Calculated properties

Calculations on the (10-10) surface of LiBa2Si3 [P6/mmm] with DFT-PBE yield a work function of 2.3 eV.
Calculations on the (010) Cs4LiSiO4 surface [P-1, No. 2] with DFT-PBE yield a work function of 1.7 eV.
With DFT-PBE, we obtain for the (111) NiCuBe2 surface [Fm-3m, No. 225] (NM calculation) a work function of 4.5 eV.
Calculations on the (100) MgCu4Sn-type LaMgNi4 surface with r2SCAN+rVV10 yield a work function of 3.9 eV.
With DFT-r2SCAN, we obtain for the (100) NaNi2Ga surface [Fm-3m, No. 225] a work function of 2.5 eV.
Calculations on the (001) Hf2Te surface [C2/m, No. 12] with r2SCAN+rVV10 yield a work function of 3.4 eV.
With r2SCAN+rVV10, we obtain for the (111) LiLu2Ru surface [Fm-3m, No. 225] a work function of 2.8 eV.
Calculations on the (110) L21 Pd2ZrAl surface with DFT-r2SCAN yield a work function of 3.9 eV.
With DFT-r2SCAN, we obtain for the (121) Ca3Mg4Ge4 surface [Immm, No. 71] a work function of 3.7 eV.
Calculations on the (111) surface of ThAs2 [P4/nmm] with DFT-r2SCAN yield a work function of 3.9 eV.
Calculations on the (001) ScPS surface [Cmce, No. 64] with DFT-r2SCAN yield a work function of 5.7 eV.
With DFT-r2SCAN, we obtain for the (110) TiPtAu surface [P4/nmm, No. 129] a work function of 4.8 eV.
With DFT-PBE, we obtain for the (210) PtBe surface [Pm-3m, No. 221] a work function of 4.9 eV.
With DFT-PBE, we obtain for the (221) surface of PaOs3 [Pm-3m] a work function of 4.2 eV.
Experimentally, SrAl4 (body-centred tetragonal, I4/mmm) has a work function of 3.05 eV (film, (001) face, UPS secondary electron cutoff). With r2SCAN+rVV10, we obtain for the (101) surface of SrAl4 [I4/mmm] a work function of 3.0 eV.
Calculations on the (001) surface of LuTa7Rh2 [P4/mmm] with DFT-r2SCAN yield a work function of 2.5 eV.
Calculations on the (001) SrIr2Si2 surface [I4/mmm, No. 139] with DFT-PBE yield a work function of 1.7 eV.
With DFT-r2SCAN, we obtain for the (010) SrLaNi2N2 surface [Pmn21, No. 31] (NM calculation) a work function of 1.5 eV.
With DFT-r2SCAN, we obtain for the (101) BiTh2N2 surface [I4/mmm, No. 139] a work function of 3.9 eV.
With r2SCAN+rVV10, we obtain for the (210) BaP surface [Fm-3m, No. 225] a work function of 3.2 eV.
With DFT-r2SCAN, we obtain for the (010) ThAu surface [Cmcm, No. 63] a work function of 2.8 eV.
Calculations on the (201) Th3Sn2 surface [P4/mbm, No. 127] with DFT-PBE yield a work function of 3.6 eV.
Calculations on the (0001) V2Au4Al2C surface [P-3m1, No. 164] with DFT-r2SCAN yield a work function of 5.2 eV.
With DFT-r2SCAN, we obtain for the (112) surface of ThCr2Si2-type BaPd2As2 [I4/mmm] a work function of 3.5 eV.
Calculations on the (211) Zr2Ga surface [I4/mcm, No. 140] with DFT-r2SCAN yield a work function of 4.0 eV.
Calculations on the (10-11) RuB surface [P63/mmc, No. 194] with DFT-PBE yield a work function of 5.0 eV.
Calculations on the (100) LiNb2Se4 surface [Pnnm, No. 58] with DFT-r2SCAN yield a work function of 3.5 eV.
With DFT-r2SCAN, we obtain for the (221) B2 ZrIr surface a work function of 3.5 eV.
Calculations on the (001) RbPd2Ge2 surface [I4/mmm, No. 139] with DFT-r2SCAN yield a work function of 1.2 eV.
Calculations on the (111) BaAl2 surface [Fd-3m, No. 227] with DFT-PBE yield a work function of 1.7 eV.
Calculations on the (110) Pa3Al surface [I4/mmm, No. 139] with r2SCAN+rVV10 yield a work function of 3.7 eV.
With r2SCAN+rVV10, we obtain for the (001) BaZr2TeS3 surface [I4/mmm, No. 139] a work function of 4.2 eV.